Q: What does r²SCAN+rVV10 give for TaTi3Bi2P2 (P3m1)?
A: The calculated E_gap is 0.00 eV.

Q: What does DFT-LDA give for C4H6N2Se3 (P21/c) (at the lattice parameters of C4H6N2S3)?
A: The calculated E_gap is 2.21 eV.

Task: estimate the HSE06 hybrid DFT result for HfSTe (P2/m).
Answer: calculated E_gap 0.00 eV

Task: estimate the HSE12 result for Na2MnSiSe4 (P-4) (+1% isotropic strain within the (100) plane).
Answer: calculated E_gap 3.33 eV

Q: What does HSE06 hybrid DFT give for CsKTeSe (P3m1) (+1.2% uniaxial strain along [11-20])?
A: The calculated E_gap is 1.54 eV.

Task: estimate the GW (G0W0 from HSE06) result for RuAgF6 (P-31c).
Answer: calculated E_gap 4.90 eV

Q: What does r2SCAN meta-GGA give for SrScSb (I4/mmm)?
A: The calculated E_gap is 0.00 eV.

Task: estimate the r2SCAN meta-GGA result for Ge3Bi2Te6 (R-3m) (strained +3.6% in shear between [1-100] and [0001]).
Answer: calculated E_gap 0.67 eV
Measurements on unstrained Ge3Bi2Te6 (R-3m) find a band gap of 0.24 eV (0 K, intrinsic conductivity against temperature).

Task: estimate the HSE06 hybrid DFT result for Pt2Fe5Pd3 (P2/m).
Answer: calculated E_gap 0.00 eV

Task: estimate the GLLB-SC result for cadmium tin diphosphide chalcopyrite (-2% isotropic strain within the (100) plane).
Answer: calculated E_gap 1.13 eV
Experimentally, unstrained CdSnP2 (chalcopyrite, I-42d) has a band gap of 1.16 eV.

Q: What does HSE03 give for Ta2MoO6 (P-31m)?
A: The calculated E_gap is 0.00 eV.

Task: estimate the HSE06+D3(BJ) result for C2H9N11O8 (C2/c).
Answer: calculated E_gap 4.64 eV

Q: What does HSE06 hybrid DFT give for Ga2Al3P5 (Cm)?
A: The calculated E_gap is 2.29 eV.

Q: What does r2SCAN meta-GGA give for Ba2Bi2O7 (C2/m)?
A: The calculated E_gap is 1.54 eV.

Task: estimate the DFT (PBEsol) result for AgAuGa2Se4 (C2).
Answer: calculated E_gap 0.00 eV

Task: estimate the DFT (PBEsol) result for Zr5Sn2C3 (R-3m) (at the lattice parameters of Zr5Zn2C3).
Answer: calculated E_gap 0.00 eV

Task: estimate the DD-RSH-CAM result for NaBaTiBiO6 (F-43m) (-0.5% isotropic strain within the (001) plane).
Answer: calculated E_gap 3.25 eV

Task: estimate the GW (G0W0 from r²SCAN) result for AgCdHgBSe4 (I-4) (ε_[100] = +1%, uniaxial).
Answer: calculated E_gap 0.78 eV

Task: estimate the DFT (PBEsol) result for TiSiO4 (titanium orthosilicate) (I41/a).
Answer: calculated E_gap 2.51 eV

Task: estimate the DFT (PBEsol) result for Hg3Zn2S5 (R3m) (+1% isotropic strain within the (11-20) plane).
Answer: calculated E_gap 0.00 eV

Q: What does GW (G0W0 from HSE06) give for Pb2SrCaTe4 (P2/m)?
A: The calculated E_gap is 2.34 eV.

Task: estimate the DFT (PBEsol) result for GaP (gallium monophosphide) (R-3m) (strained +3% in shear between [11-20] and [1-100]).
Answer: calculated E_gap 0.54 eV
Measurements on unstrained GaP (phase not stated) find a band gap of 2.24 eV (indirect, fundamental absorption edge).

Task: estimate the WC result for VMnFeIn (F-43m) (remark: doubtful).
Answer: calculated E_gap 0.00 eV

Task: estimate the PBEsol+DMFT result for YFeIn (C2/m) (at a pressure of 4 GPa).
Answer: calculated E_gap 0.00 eV